Computed values

Task: estimate the r²SCAN+rVV10 result for Tl2SnCl6 (Fm-3m).
Answer: bulk modulus 23 GPa

Task: estimate the r²SCAN result for Sr₂GeO₄ (Pna2₁).
Answer: bulk modulus 85 GPa

Task: estimate the r²SCAN result for NiAuBi₂ (P3̄m1).
Answer: bulk modulus 89 GPa

Task: estimate the r²SCAN result for Co₃CdN (Pm3̄m).
Answer: bulk modulus 200 GPa

Task: estimate the r²SCAN result for Nb₁₅C₈As (Cm).
Answer: bulk modulus 196 GPa

Q: What does r²SCAN give for Mg₂Pt₂Ga (Immm)?
A: The bulk modulus is 116 GPa.

Q: What does r²SCAN+U give for cryolite-type Na₃CrF₆?
A: The bulk modulus is 54 GPa.

Q: What does r²SCAN give for Gd₇Sc₈VO₁₆ (R3̄m)?
A: The bulk modulus is 112 GPa.

Task: estimate the r²SCAN+rVV10 result for Zr2SnO2 (I4/mmm).
Answer: bulk modulus 145 GPa

Q: What does r²SCAN give for BaTi₆O₁₃ (P1̄)?
A: The bulk modulus is 129 GPa.

Task: estimate the r²SCAN+rVV10 result for Sr₃MgTe₄ (P4/mmm).
Answer: bulk modulus 38 GPa

Q: What does r²SCAN give for BiZn2VO6 (P-1)?
A: The bulk modulus is 83 GPa.

Q: What does r²SCAN+rVV10 give for Ba₂AuBi (Fm3̄m)?
A: The bulk modulus is 35 GPa.

Q: What does r²SCAN give for Hf₇Au₁₀ (Cmce)?
A: The bulk modulus is 167 GPa.

Q: What does GGA-PBEsol give for Sc₃Al (P6₃/mmc)?
A: The bulk modulus is 68 GPa.

Task: estimate the r²SCAN result for CaHf₃N₄ (P6₃/mmc).
Answer: bulk modulus 222 GPa

Q: What does r²SCAN+rVV10 give for CuPaF6 (R-3)?
A: The bulk modulus is 27 GPa.

Q: What does r²SCAN give for Hf₁₅RuO₃₂ (P1)?
A: The bulk modulus is 201 GPa.

Task: estimate the r²SCAN result for RhPt₇ (Fm3̄m).
Answer: bulk modulus 256 GPa

Task: estimate the r²SCAN+rVV10 result for Na5BaI7 (Cmcm).
Answer: bulk modulus 19 GPa

Q: What does r²SCAN give for La₅Sb₄Te (Immm)?
A: The bulk modulus is 56 GPa.

Q: What does r²SCAN give for ZrTe₄ (I4₁/a)?
A: The bulk modulus is 35 GPa.

Task: estimate the r²SCAN result for GdPtAl₂ (Cmcm).
Answer: bulk modulus 98 GPa

Task: estimate the r²SCAN result for Hf3VMn8 (P3m1).
Answer: bulk modulus 88 GPa

Q: What does r²SCAN give for Li₂Ca₆Tl (P6̄2m)?
A: The bulk modulus is 19 GPa.

Q: What does r²SCAN give for FeNiCuGe₂ (Pmma)?
A: The bulk modulus is 139 GPa.

Task: estimate the r²SCAN result for Mg₈Al₈SbO₈N₇ (P1).
Answer: bulk modulus 138 GPa

Task: estimate the r²SCAN result for cubic Y₂O₃.
Answer: bulk modulus 149 GPa
Measurements on Y2O3 (Ia-3) find a bulk modulus of 147 GPa (C-type cubic bixbyite, powder, high-pressure XRD).

Task: estimate the r²SCAN result for Sc₂AlSi₂ (P4/mbm).
Answer: bulk modulus 108 GPa

Q: What does r²SCAN+U give for Sr₂Mn(PO₄)(P₂O₇) (P2₁/c)?
A: The bulk modulus is 68 GPa.

Q: What does r²SCAN+rVV10 give for Ho₂O₂Se (P3̄m1)?
A: The bulk modulus is 129 GPa.

Q: What does r²SCAN give for Sc₂AlH₂ (P3̄m1)?
A: The bulk modulus is 81 GPa.